Computed values

Formula, Symmetry, System, Theory, Remark, Top optical phonon [cm⁻¹], experimental value
LaRuC, #129, -, PET-MAD-S 1.6 (machine-learned potential), without LO-TO splitting, 497, -
antifluorite magnesium stannide, -, at 0.5 GPa, PET-OMAD-S (machine-learned potential), without LO-TO splitting, 213, "Mg2Sn (antifluorite, Fm-3m) at ambient pressure: highest zone-centre phonon = 221 cm⁻¹ (ceramic, 300 K, Raman spectroscopy)"
HfVMoC2, #160, -, r2SCAN meta-GGA, without LO-TO splitting, 668, -
Hf2RuC, #194, -, GGA-PBEsol, without LO-TO splitting, 545, -
CsCl-type LiAg, -, +1% biaxial strain in the (110) plane, GGA-PBEsol, without LO-TO splitting, 346, -
rock-salt zinc telluride, -, -, GGA-PBEsol, without LO-TO splitting, 86, "ZnTe (zinc blende, F-43m): highest zone-centre phonon = 177 cm⁻¹ (single crystal, 300 K, off-resonance Raman)"
rock-salt LaTe, Fm-3m, -4.5% biaxial strain in the (111) plane, DFT-LDA, without LO-TO splitting, 172, -
InBNSb, #160, -, GGA-PBEsol, without LO-TO splitting, 894, -